Calculated properties

compound; space group; theory; volume [Å³/atom]; measured
Ti₁₆N₂₁; C2/m; r2SCAN; 10.6; -
TaMgLaSrO₆; Pc; r2SCAN; 12.7; -
GdKO₂; R3̄m; r2SCAN; 16.6; -
PbS₄; P4₁2₁2; r2SCAN+rVV10; 25.6; -
AlFeNa₂O₄; Pc; r2SCAN+U; 13.0; -
Nb₄Ba₂O₇; I4/mmm; r2SCAN; 14.5; -
IrZr₂BaTe₆; C2/m; r2SCAN; 34.5; -
ScZr3C3Br2; P2/m; PBEsol; 16.7; -
Ag2BeSiO4; Pc; r2SCAN; 11.2; -
GdLiGe₃₀Te₂₄Se₈; Cm; r2SCAN+rVV10; 26.5; -
W₃VNi₄O₁₆; P2; r2SCAN; 10.3; -
TiDy₁₀Si₉O₃₄; Cm; r2SCAN; 13.3; -
In2O3; C2/m; HSE06; 13.2; In2O3 (R-3c): volume 12.61 Å³/atom (diffraction)
BiSb₂Te₄; R3̄m; r2SCAN+rVV10; 32.9; -
sodium niobate (NaNbO₃); Fddd; HSE06; 13.2; NaNbO3 (Pbcm): volume 11.88 Å³/atom (diffraction)
Mg₃Lu₂O₆; Cmc2₁; r2SCAN; 10.9; -